Simulation summary

compound  space group  case  theory  remark  theoretical energy band gap [eV]  observed
In5As3Sb2  C2/m  -  HSE  -  0.00  InAs0.6Sb0.4 (random alloy without CuPt ordering, F-43m): band gap 0.12 eV (film, 13 K, photoluminescence)
monoclinic ZnCaBa(110) surface  C2/m, #12  8.5 Å thick  HSE  -  0.00  -
hexagonal Ga<sub>2</sub>Au<sub>2</sub>HfBa(11-20) surface  P-6m2, #187  8.9 Å thick  vdW-DF3-opt1  -  0.00  -
tetragonal VTiN(100) surface  P4/nmm, #129  7.5 Å thick  BEEF-vdW  -  0.00  -
tetragonal IrHf<sub>2</sub>Si<sub>2</sub>(100) surface  P4/mbm, #127  9.3 Å thick  GGA-PBEsol  -  0.00  -
rhombohedral AuBa<sub>2</sub>N(11-20) surface  R-3m, #166  14.0 Å thick  HSE  -  1.09  -
monoclinic Bi<sub>4</sub>S<sub>5</sub>Se  C2/m, #12  -  HSE12s  -  1.01  -
tetragonal Al<sub>2</sub>CuNi  P4/mmm, #123  -  HSE  -  0.00  -
monoclinic Mo<sub>2</sub>Ta<sub>2</sub>C<sub>3</sub>  C2/m, #12  -  AM05  -  0.00  -
tetragonal CoFe<sub>4</sub>Si(101) surface  P4/mmm, #123  10.6 Å thick  HISS  -  0.00  -
orthorhombic FeAlV<sub>6</sub>N<sub>2</sub>  Amm2, #38  -  SG4  -  0.00  -
rhombohedral CoRh<sub>3</sub>Ru<sub>3</sub>(11-20) surface  R3m, #160  6.6 Å thick  r²SCAN  -  0.00  -
tetragonal tin monosulfide(001) surface  P4/nmm, #129  11.8 Å thick  r2SCAN-L  -  1.26  bulk SnS (Pnma): band gap 1.1 eV
Mn3FePdNi5  Pmm2  -  DFT-LDA  -  0.00  -
tetragonal magnesium selenate(100) surface  I-4, #82  8.1 Å thick  N12-SX  -  5.99  -
rhombohedral NiCo<sub>3</sub>Fe<sub>3</sub>  R3m, #160  -  r²SCAN  -  0.00  -
cubic NiNaRb<sub>2</sub>F<sub>6</sub>(110) surface  Fm-3m, #225  5.9 Å thick  HSEsol  -  3.43  -
cubic SiSn(001) surface  I2<sub>1</sub>3, #199  film thickness: 3.6 Å, termination: H  HSEsol  -  2.11  -
rhombohedral Po<sub>2</sub>Bi<sub>2</sub>S  R-3m, #166  -  rev-vdW-DF2  -  0.00  -
tetragonal Mo<sub>5</sub>W<sub>4</sub>Ta  P4/mmm, #123  -  GGA-PBEsol  -  0.00  -
tetragonal Al<sub>8</sub>Ga<sub>4</sub>PtPdLa<sub>2</sub>  I4/mmm, #139  -  rMS-RPBEl  doubtful: the cell isn't fully relaxed  0.00  -
hexagonal CuSrSb  P6<sub>3</sub>/mmc, #194  -  HSE  -  0.42  -
monoclinic InAg<sub>5</sub>Au<sub>4</sub>  C2/m, #12  -  r2SCAN+D3(BJ)-ATM  -  0.00  -
MgCu3Ga2  P63/mmc  (10-10) surface, 7.2 Å film  r²SCAN  -  0.00  -